Calculated properties

We ran MACE-MPA-0 (machine-learned potential) on CrCoPt$_2$ intermetallic (P4/mmm, no. 123) and found that its atomic volume is 14.0 Å³/atom. Experiment gives it a volume of 13.66 Å³/atom (diffraction).
When CHfNTi (P2/m, no. 10) is calculated with r²SCAN, the atomic volume is 11.0 Å³/atom.
We ran MACE-MPA-0+D3(BJ) (machine-learned potential) on Br$_4$O$_4$TiZr (C2, no. 5) and found that its atomic volume is 21.3 Å³/atom.
When Li$_2$MgSnSe$_4$ (lithium magnesium tin selenide) (I$\bar{4}$, no. 82) is calculated with HSE, the lowest zone-centre optic mode frequency (negative when imaginary) is 71.16 1/cm.
We ran CAM-B3LYP on CdHgZnSe$_3$ (cadmium mercury zinc selenide) (Cc, no. 9) (remark: doubtful: it includes the strain energy of another functional's geometry) and found that its Cd$_2$ZnSe$_3$–Hg$_2$ZnSe$_3$ mixing energy (Imm2 endmembers as reference) is 0.343 meV atom⁻¹.
We ran BEEF-vdW on S$_3$SeTe$_4$Zr$_4$ (P3m1, no. 156) and found that its electronic DOS in a window of about ±0.4 eV centered on the Fermi energy is 0.344 states/eV per atom.
When YAg$_2$Si$_2$ (yttrium silver silicide) (I4/mmm, no. 139) is calculated with HSE (remark: doubtful: it includes the strain energy of another functional's geometry), the formation energy from the elements is -0.43 eV/atom.
When S$_3$Se$_2$TeZr$_3$ (R3, no. 146) is calculated with r²SCAN+D3(BJ), the formation energy from the elements is -1.64 eV/atom.
We ran HSE on GeO$_8$P$_2$Sr (C2/m, no. 12) (+1% uniaxial strain along [010], other dimensions held) and found that its calculated minimum direct energy gap is 6.547 eV.
We ran r²SCAN on D022 NbPd$_3$ and found that its electronic DOS in a window of about ±0.2 eV centered on the Fermi energy is 0.454 states/eV per atom and its average v$_F$ is 4.739 10⁵ m/s.
When ordered Sr$_{0.5}$Ca$_{0.5}$Te$_3$ (P$\bar{4}$, no. 81) is calculated with TASK, the average electron effective mass is 0.40 m₀.
We ran GGA-PBEsol on Cs$_2$SrCdCl$_6$ (cesium strontium cadmium chloride) (Fm$\bar{3}$m, no. 225) (remark: without LO-TO splitting) and found that its highest-frequency Γ mode without LO–TO splitting is 282 1/cm.
When BaTl2Te4 (P4/nbm) is calculated with GGA-PBEsol, the lowest zone-centre optic mode frequency (negative when imaginary) is 14.45 1/cm.
We ran LDA on C$_3$Ge$_4$Pb (P3m1, no. 156) and found that its stiffness matrix element C33 is 291.2 GPa, its stiffness matrix element C44 is 56.28 GPa, its VRH Poisson's ratio is 0.263, its longitudinal wave speed c$_L$ in a polycrystal is 5.229 km s⁻¹, its shear sound speed (polycrystalline) is 2.964 km s⁻¹ and its Debye temperature Θ$_D$ from the average sound velocity is 394.6 K.
When Cu$_3$Ni intermetallic (Fm$\bar{3}$m, no. 225) (on the lattice of Cu3Al) is calculated with LDA, the net magnetization is 0.00 μ_B/atom.
We ran r²SCAN on WRu$_2$Ni intermetallic (P4/mmm, no. 123) (+2% uniaxial strain along [001], other dimensions held) and found that its avg. NN distance r$_{NN}$ is 2.665 Å, its min. Ru–1NN distance is 2.665 Å and its first-shell Ru bond distance (max.) is 2.702 Å.
We ran revTPSS on ordered CdS$_{0.6}$Te$_{0.4}$ (Imm2, no. 44) (remark: doubtful: it includes the strain energy of another functional's geometry) and found that its formation energy from the elements is -0.46 eV/atom.
When FeCo2Ga (Fm-3m) (+2.4% biaxial strain in the (001) plane) is calculated with GGA-PBEsol, the atomic volume is 11.4 Å³/atom. Experiment gives unstrained FeCo2Ga (Fm-3m) a volume of 11.80 Å³/atom (diffraction).
When As$_3$Ga$_5$InSb$_3$ (P3m1, no. 156) (+0.8% biaxial strain in the (0001) plane) is calculated with r²SCAN, the a-axis lattice constant is 4.266 Å, the lattice constant c is 20.63 Å, the crystal density is 5.381 g cm⁻³, the avg. NN distance r$_{NN}$ is 2.560 Å, the min. In–1NN distance is 2.629 Å and the first-shell In bond distance (max.) is 2.647 Å.
When SrAlO$_3$ (strontium aluminum oxide) (Pm$\bar{3}$m, no. 221) (+3% shear strain between [110] and [001]) is calculated with GGA-PBEsol, the lowest zone-centre optic mode frequency (negative when imaginary) is 182.5 1/cm.
When PtAuZn intermetallic (I4mm, no. 107) is calculated with SCAN, the electronic DOS in a window of about ±0.2 eV centered on the Fermi energy is 0.288 states/eV per atom and the average v$_F$ is 9.738 10⁵ m/s.
We ran HSE on Ta4W (R-3m) (-3% uniaxial strain along [11-20]) and found that its calculated electronic band gap is 0.00 eV.
When GeMg$_6$O$_8$ (Fm$\bar{3}$m, no. 225) is calculated with r²SCAN, the mean clamped-ion dielectric constant is 2.995, the n$_{avg}$ (long-wavelength limit, mean over directions) is 1.731 and the refractive index difference n$_e$ − n$_o$ is 0.000.
We ran GGA-PBEsol on Li$_2$MgZnN$_2$ (lithium magnesium zinc nitride) (R3m, no. 160) and found that its compression modulus is 112 GPa.
When BeOsGe (I4mm) is calculated with GGA-PBEsol, the compression modulus is 229 GPa.
We ran GGA-PBEsol on Au$_2$AgIn intermetallic (C2/m, no. 12) and found that its VRH Poisson's ratio is 0.413, its longitudinal wave speed c$_L$ in a polycrystal is 3.329 km s⁻¹, its shear sound speed (polycrystalline) is 1.279 km s⁻¹ and its Debye temperature Θ$_D$ from the average sound velocity is 165.3 K.
When RuSi (C2/m) is calculated with GAM, the electronic DOS in a window of about ±0.2 eV centered on the Fermi energy is 0.654 states/eV per atom and the average v$_F$ is 3.313 10⁵ m/s.
We ran GGA-PBEsol on Ba$_2$AlAu intermetallic (P3m1, no. 156) and found that its lowest zone-centre optic mode frequency (negative when imaginary) is 29.27 1/cm, its ρ$_{ph}$(300 K) in the ab plane is 150.6 micro-ohm cm, its phonon-limited resistivity along the c axis at 300 K is 221.6 micro-ohm cm, its λ$_{ep}$ is 1.089 and its electronic mean free path at T = 300 K is 1.867 nm.
When MoO3 (P63) (+2.4% biaxial strain in the (10-10) plane, other dimensions held) is calculated with GGA-PBEsol, the strain energy is 8.207 meV atom⁻¹ and the average in-plane normal stress (+ tensile, − compressive) is 4.272 GPa.
When ordered Hf$_{0.25}$Ti$_{0.75}$Sn$_2$ (P422, no. 89) is calculated with GGA-PBEsol, the electronic DOS in a window of about ±0.4 eV centered on the Fermi energy is 0.779 states/eV per atom, the arithmetic mean of the Voigt and Reuss shear moduli is 28.71 GPa, the modulus of elasticity (Hill average) is 75.24 GPa, the maximum zone-centre vibrational frequency of the computational cell is 272.3 1/cm, the VRH Poisson's ratio is 0.310 and the longitudinal wave speed c$_L$ in a polycrystal is 3.632 km s⁻¹.
We ran GGA-PBEsol on Mg2CdHg4Te7 (R3m) and found that its compression modulus is 40 GPa.
We ran MACE-MPA-0 (machine-learned potential) on MgBeGe2Sb4 (I-4) and found that its compression modulus is 52 GPa.